Computed values

Ca$_{2}$ZrTiO$_{6}$ (#99) by SevenNet-0 (machine-learned potential) (remark: doubtful: it relaxed to a cell whose proportions differ from the given one's by over 8%) => lowest q = 0 optical phonon frequency ν$_{opt}$ (minus sign if imaginary) 89.81 1/cm
Zr$_{3}$TiS$_{4}$Se$_{4}$ (#156) by PET-MAD-S 1.6+D3(BJ) (machine-learned potential) => lowest q = 0 optical phonon frequency ν$_{opt}$ (minus sign if imaginary) 18.28 1/cm
CdHgZn2S4 (P3m1) by PET-OMat-S (machine-learned potential) => lowest q = 0 optical phonon frequency ν$_{opt}$ (minus sign if imaginary) 28.96 1/cm
B1 LiCl, biaxial ε$_{∥}$ = -1%, (110) plane by DFT (LDA) => lowest q = 0 optical phonon frequency ν$_{opt}$ (minus sign if imaginary) 231.1 1/cm
LaIrPb$_{3}$ (#107) by DFT-PBEsol => lowest q = 0 optical phonon frequency ν$_{opt}$ (minus sign if imaginary) 39.76 1/cm
HfZr$_{2}$SiO$_{8}$ (#38) by SevenNet-0 (machine-learned potential) => lowest q = 0 optical phonon frequency ν$_{opt}$ (minus sign if imaginary) -55.19 1/cm
YAP (YAlO$_{3}$) by DFT-PBEsol => lowest q = 0 optical phonon frequency ν$_{opt}$ (minus sign if imaginary) 128.1 1/cm, mean electronic dielectric constant ε$_{∞}$ 4.157, n$_{∞}$ (orientational average) 2.039; vs measured: electronic permittivity = 3.7 (orthorhombic distorted perovskite (Pbnm), single crystal, along c, 300 K, spectroscopic ellipsometry), refractive index = 1.95 (single crystal, at 370 nm, Ce-activated)
Ge$_{3}$Si$_{7}$ (#160) by GFN1-xTB (tight binding) => lowest q = 0 optical phonon frequency ν$_{opt}$ (minus sign if imaginary) 49.69 1/cm
BiAlPAs (#156) by DFT-PBE => lowest q = 0 optical phonon frequency ν$_{opt}$ (minus sign if imaginary) 40.53 1/cm
Li$_{3}$NbS$_{4}$ (#215) by DFT-PBEsol => lowest q = 0 optical phonon frequency ν$_{opt}$ (minus sign if imaginary) 86.09 1/cm
AgAlTe2 (I-42d), +3% uniaxial strain along [100] by DFT (r2SCAN) => lowest q = 0 optical phonon frequency ν$_{opt}$ (minus sign if imaginary) 30.94 1/cm, mean electronic dielectric constant ε$_{∞}$ 7.569, n$_{∞}$ (orientational average) 2.751
HfSSe (P3m1), +3% biaxial strain in the (0001) plane by rev-vdW-DF2 => lowest q = 0 optical phonon frequency ν$_{opt}$ (minus sign if imaginary) 103.8 1/cm
CdI2-type HfS$_{2}$, biaxial ε$_{∥}$ = -0.5%, (0001) plane by PBE+D3(BJ) => lowest q = 0 optical phonon frequency ν$_{opt}$ (minus sign if imaginary) 157.5 1/cm
Pb$_{4}$CdSnTe$_{6}$ (#164) by MACE-MPA-0 (machine-learned potential) => lowest q = 0 optical phonon frequency ν$_{opt}$ (minus sign if imaginary) 22.60 1/cm
EuGe2-type BaSi$_{2}$ by DFT-PBE => lowest q = 0 optical phonon frequency ν$_{opt}$ (minus sign if imaginary) 134.7 1/cm
In$_{4}$Ga$_{3}$As$_{3}$Sb$_{4}$ (#8) by PET-OMat-S (machine-learned potential) => lowest q = 0 optical phonon frequency ν$_{opt}$ (minus sign if imaginary) 38.50 1/cm